First-principles data

In experiments on Fe3S4 (R-3m), the volume is 17.13 Å³/atom (diffraction).
Task: estimate the r²SCAN result for tetragonal Fe3S4 in #121.
Answer: volume per atom 20 A^3/atom

Task: estimate the GGA-PBE result for cubic Fe2VAl in #225.
Answer: volume per atom 12 A^3/atom

Task: estimate the HSE result for SrGa2Se4 in I422.
Answer: computed bandgap 2.8 eV

Task: estimate the r²SCAN result for monoclinic Al2O2ClF in #11.
Answer: volume per atom 13 A^3/atom

Task: estimate the HSE result for orthorhombic SrTaO2N in #46.
Answer: volume per atom 13 A^3/atom

Task: estimate the r²SCAN result for SrNi2AsP in P4/nmm.
Answer: volume per atom 18 A^3/atom

As measured, FeAsS (P21/c) has a density of 6.07 g/cm³ (arsenopyrite, specific gravity).
Task: estimate the r²SCAN result for arsenopyrite (FeAsS).
Answer: density 6.34 g/cm³, formation energy with respect to competing phases 5 meV atom⁻¹ and cohesive energy 3.86 eV/atom

Q: What does r²SCANh give for tetragonal Na2Zn2AsP in #99?
A: The computed smallest direct gap is 1.57 eV, the density is 4.04 g/cm³ and the formation energy with respect to competing phases is 11 meV atom⁻¹.

Q: What does r²SCAN+rVV10 give for MnNi2P2 in P21/m?
A: The net magnetization is 0.0 μB per atom.

Q: What does HSE give for rhombohedral KCuSc2Se4 in #160?
A: The computed smallest direct gap is 1.95 eV.

Q: What does r²SCAN give for orthorhombic RbCuO2 in #63 (no spin)?
A: The G is 16 GPa and the modulus of elasticity is 42 GPa.

Q: What does GGA-PBE give for hexagonal BaPdTe in #194?
A: The density is 6.90 g/cm³, the formation energy with respect to competing phases is 6 meV atom⁻¹, the cohesive energy is 3.88 eV/atom and the density of states at the Fermi level is 0.01 per eV per atom.